tetragonal PbTiO3 (P4mm), -0.8% biaxial strain in the (001) plane | PBE (remark: doubtful: it relaxed to a cell whose proportions differ from the given one's by over 8%; without LO-TO splitting) | highest zone-center phonon 757 cm-1 [expt.: unstrained PbTiO3 (tetragonal perovskite, P4mm): highest zone-centre phonon = 626.8 cm⁻¹ (ceramic, 300 K, unpolarised Raman)]
ordered In0.5Al0.5N (P3m1) | PET-OMAD-S (machine-learned potential) (remark: without LO-TO splitting) | highest zone-center phonon 702 cm-1
MnCo3 (P-6m2) | SevenNet-0 (machine-learned potential) (remark: without LO-TO splitting) | highest zone-center phonon 307 cm-1
rock-salt LaAs (Fm-3m) | PET-OMat-S (machine-learned potential) (remark: without LO-TO splitting) | highest zone-center phonon 111 cm-1
ordered Sn0.125Ge0.125Si0.75 (R3m) | LDA (remark: without LO-TO splitting) | highest zone-center phonon 479 cm-1
Y2AgGa (P4/mmm), P = 3 GPa | PBEsol (remark: without LO-TO splitting) | highest zone-center phonon 168 cm-1
Ga3AlN4 (P3m1) | GFN1-xTB (tight binding) (remark: without LO-TO splitting) | highest zone-center phonon 521 cm-1
MoCd6 (Fm-3m) | MACE-MPA-0 (machine-learned potential) (remark: without LO-TO splitting) | highest zone-center phonon 172 cm-1